Q: What does HSE06 hybrid DFT give for AmCl<sub>3</sub> (P6<sub>3</sub>/m) (remark: doubtful)?
A: The theoretical band gap is 2.31 eV.

Q: What does PBEsol+DMFT give for delta-Al3Ni2 (P-3m1) (+2.25% shear strain between [1-100] and [0001])?
A: The theoretical band gap is 0.00 eV.

Q: What does HSE06@PBE give for a free-standing 2D crystal of InGaSSe?
A: The theoretical band gap is 2.49 eV.

Q: What does HSE06 hybrid DFT give for Sr<sub>5</sub>N<sub>2</sub>Se<sub>2</sub> (C2/m) (at 8 GPa)?
A: The theoretical band gap is 1.80 eV.

Task: estimate the HSE06+D3(BJ) result for Hf3S2Se2Te2 (P3m1) (+5.4% shear strain between [1-100] and [0001]).
Answer: theoretical band gap 0.00 eV

Q: What does M05 give for MgGa2O4 (Pnma)?
A: The theoretical band gap is 5.75 eV.

Q: What does r²SCAN+D3(BJ) give for InGa<sub>3</sub>Te<sub>2</sub>Se<sub>2</sub> (Cm) (uniaxial strain ε = -1% along [010])?
A: The theoretical band gap is 0.64 eV.

Q: What does DFT-LDA give for Nb4Mo3Ru2 (P-3m1)?
A: The theoretical band gap is 0.00 eV.

Task: estimate the AM05 result for Sr3SnSe (Pm-3m).
Answer: theoretical band gap 0.00 eV

Task: estimate the r²SCANh result for alpha-SnSe (Pnma) (+6.75% shear strain between [100] and [001]).
Answer: theoretical band gap 1.16 eV
As measured, unstrained SnSe (Pnma) has a band gap of 0.9 eV (approximate).

Q: What does DFT (PBEsol) give for Mg<sub>2</sub>MoN<sub>3</sub> (C2/c)?
A: The theoretical band gap is 0.00 eV.

Q: What does DFT (PBEsol) give for In<sub>2</sub>Al<sub>3</sub>BN<sub>6</sub> (R3)?
A: The theoretical band gap is 1.47 eV.

Task: estimate the HSE06 hybrid DFT result for Au<sub>3</sub>Cu (Pm-3m) (biaxial ε<sub>∥</sub> = +2%, (111) plane).
Answer: theoretical band gap 0.00 eV
Experimentally, unstrained Au3Cu (ordered L1_2, Pm-3m) has a band gap of 0 eV (metallic, no gap).

Q: What does HSE06 hybrid DFT give for Ta<sub>3</sub>Zr<sub>2</sub>Fe<sub>2</sub> (C2/m) (biaxial ε<sub>∥</sub> = +2.4%, (001) plane)?
A: The theoretical band gap is 0.00 eV.

Q: What does r2SCAN meta-GGA give for Sc2TiZnN (P4/mmm) (-1.5% uniaxial strain along [001])?
A: The theoretical band gap is 0.00 eV.

Task: estimate the rev-vdW-DF2 result for Ga2TeSe (P63mc) (-1.6% biaxial strain in the (0001) plane).
Answer: theoretical band gap 0.52 eV
Experiment gives GaTe0.5Se0.5 (alloy, monoclinic, C2/m) a band gap of 1.8 eV (nanostructure, photoluminescence).

Task: estimate the CAM-B3LYP result for C<sub>5</sub>H<sub>4</sub>N<sub>2</sub>O<sub>3</sub>S<sub>2</sub> (P-1) (under biaxial strain of -3.6% in the (001) plane, other dimensions fixed).
Answer: theoretical band gap 5.88 eV

Q: What does r²SCANh give for NaAu<sub>3</sub>HfTe<sub>4</sub> (P-43m) (under biaxial strain of +3.6% in the (001) plane, other dimensions fixed)?
A: The theoretical band gap is 1.05 eV.

Q: What does HSE12s give for RuAu<sub>7</sub> (I4/mmm)?
A: The theoretical band gap is 0.00 eV.

Q: What does HSE06 hybrid DFT give for Ti<sub>2</sub>Co<sub>3</sub>NiAl<sub>10</sub> (Amm2)?
A: The theoretical band gap is 0.00 eV.

Task: estimate the DFT (PBEsol) result for Na<sub>2</sub>MoF<sub>6</sub> (P-31m) (biaxial ε<sub>∥</sub> = -0.75%, (10-10) plane).
Answer: theoretical band gap 0.00 eV

Task: estimate the HSE06 hybrid DFT result for Ca<sub>5</sub>Au<sub>4</sub>Cd (P4/mmm).
Answer: theoretical band gap 0.00 eV

Task: estimate the DFT (PBEsol) result for PdNiSn<sub>2</sub> (P4mm) (biaxial ε<sub>∥</sub> = +1.5%, (001) plane).
Answer: theoretical band gap 0.00 eV

Q: What does HSE06 hybrid DFT give for Ga<sub>2</sub>AlAs<sub>2</sub>Sb (P3m1)?
A: The theoretical band gap is 0.31 eV.

Task: estimate the DFT (PBEsol) result for Cs2HfCl4Br2 (C2/m).
Answer: theoretical band gap 3.67 eV

Task: estimate the HSE06 hybrid DFT result for Na<sub>2</sub>SnCl<sub>4</sub> (Cmmm).
Answer: theoretical band gap 3.80 eV

Q: What does MGGAC give for C<sub>5</sub>FeSe<sub>5</sub> (C2/c)?
A: The theoretical band gap is 1.84 eV.

Q: What does HISS give for Nb<sub>4</sub>Mn<sub>4</sub>Ni<sub>4</sub>Tl<sub>3</sub>Ga (P-43m) (remark: not the ground state)?
A: The theoretical band gap is 0.00 eV.

Q: What does N12 give for C12H12Cl4AgN2 (P-1) (on the lattice of C12H12Cl4CuN2) (remark: doubtful: a missing or small moment may come from starting with too little spin, or none)?
A: The theoretical band gap is 0.00 eV.

Task: estimate the HSE06 hybrid DFT result for Ti3AlC2 (P63/mmc) (+1.5% shear strain between [1-100] and [0001]).
Answer: theoretical band gap 0.00 eV
When unstrained Ti3AlC2 (MAX phase, P63/mmc) is measured, the band gap is 0 eV (a metal, no gap).

Task: estimate the AM05 result for Cd<sub>2</sub>Pb<sub>3</sub>S<sub>3</sub>Se<sub>2</sub> (R-3m) (using the Mg<sub>2</sub>Pb<sub>3</sub>S<sub>3</sub>Se<sub>2</sub> cell parameters).
Answer: theoretical band gap 0.70 eV

Task: estimate the HSE06+D3 result for C3H12BN (R3m) (at 3 GPa).
Answer: theoretical band gap 8.11 eV